DFT results

Formula & Symmetry & System & Theory & Remark & Result & lab value \\
\hline
kyawthuite (BiSbO4) & C2/c & - & r2SCAN+rVV10 & - & bulk modulus B$_{0}$ 111 GPa & - \\
ZrTe & P-6m2 & - & r²SCAN & - & volume 24.3 Å³ per atom & volume 23.68 Å³/atom (diffraction) \\
cubic perovskite rubidium trifluoromanganate & - & - & r2SCAN+rVV10 & - & magnetic moment per atom 0.00 μ_B/atom & - \\
Ce2CoSi2 & C2/m & - & r²SCAN & the magnetic order is undecided & magnetic moment per atom 0.23 μ_B/atom & - \\
orthorhombic ThPd$_{4}$ & Imma & - & r²SCAN & - & shear modulus 37 GPa; Young's modulus (Y) 104 GPa & - \\
Sc3Ni2 & I4/mmm & - & isotropic Eliashberg theory in r2SCAN & - & r2SCAN-based critical temperature within the isotropic Migdal–Eliashberg formalism 0.2 K & - \\
CsCl-type DyCd & - & - & r²SCAN & - & E$_{form}$ -0.39 eV per atom & - \\
pyroxene CaCoGe$_{2}$O$_{6}$ & - & - & r2SCAN+U & - & min. optical phonon freq. (Γ point) 92 cm⁻¹ & - \\
orthorhombic MgSiAsP & I2$_{1}$2$_{1}$2$_{1}$ & - & r2SCANh & - & magnetic moment per atom 0.00 μ_B/atom & - \\
zircon-type scandium orthoarsenate & - & - & r2SCAN+rVV10 & - & maximum M$_{2}$ (longitudinal acoustic mode) 0.81 10⁻¹⁵ s³/kg; maximum Brillouin figure of merit n⁷p²/(ρv) 73.0 10⁻⁹ m² s/kg; dn_avg/dP -0.13 10⁻³ per GPa; maximum stress-optic coefficient 9.20 per TPa & - \\
Y4O4S3 & Amm2 & (101) surface & r2SCAN+rVV10 & - & surface energy 1.16 J/m² & - \\
Ga2GeSe & I-42d & - & r2SCAN+rVV10 & - & bulk modulus B$_{0}$ 62 GPa & - \\
SnTe & R3m & - & r2SCAN+rVV10 & - & Debye sound velocity 2.04 km s⁻¹; max. P-wave velocity V$_{P}$ over all directions 4.13 km s⁻¹; min. single-crystal sound speed (all directions) 1.40 km s⁻¹; characteristic acoustic impedance of the polycrystalline material 21.1 MRayl; minimum lattice thermal conductivity at room temperature (Cahill model) 0.39 W/(m K) & SnTe (Fm-3m): mean speed of sound 2.066 km/s (polycrystal, 295 K, ultrasonic pulse-echo) \\
BaTa4O6 & P4/mmm & - & Boltzmann equation in the hybrid HSE06 & without scattering by electrons; metallic, and in good metals electrons carry most of the heat; the lattice part leaves out scattering by electrons, so may be too high & max-to-min anisotropy ratio of the phonon thermal conductivity at room temperature from HSE06 BTE calculations 2.17; lattice thermal conductivity along the least conductive direction at room temperature (BTE, HSE06) 7.62 W/(m K); Tr(κ$_{ph}$)/3 at room temperature at the HSE06 level 13.55 W/(m K) & - \\
scheelite-type lithium scandium tetrafluoride & - & - & HSE06 with independent particles, at long wavelengths & - & zero-frequency IPA birefringence from the HSE06 band structure 0.005; static refractive index (HSE06, independent-particle approximation) 1.51 & - \\
monoclinic Sr$_{3}$CoSb$_{2}$O$_{9}$ & C2/m & - & r2SCAN+U+rVV10 & - & calculated density 6.19 g/cm³; E$_{compound}$ − E$_{competing}$ phases -23 meV/atom & - \\